Calculated properties

* cubic Cd2AuAg (space group Fm-3m): PBEsol V/N 18.2 Å³ per atom; vs observed: volume 18.35 Å³/atom (diffraction)
* trigonal HfZrTiN3 (space group P3m1), (0001) biaxial strain, ε = -1.2%: r2SCAN electronic density of states near the Fermi level (within about 0.2 eV) 0.336 states/eV per atom, E_strained − E_unstrained 4.867 meV per atom, mean in-plane stress σ_∥ (positive = tensile) -5.803 GPa
* rhombohedral CuZnSe2 (space group R3m): PBEsol electronic density of states near the Fermi level (within about 0.2 eV) 0.477 states/eV per atom, ⟨v_F⟩ 4.600 10⁵ m/s
* Na4RuIrO6 (space group C2): MACE-MPA-0 (machine-learned potential) bulk elastic modulus 88 GPa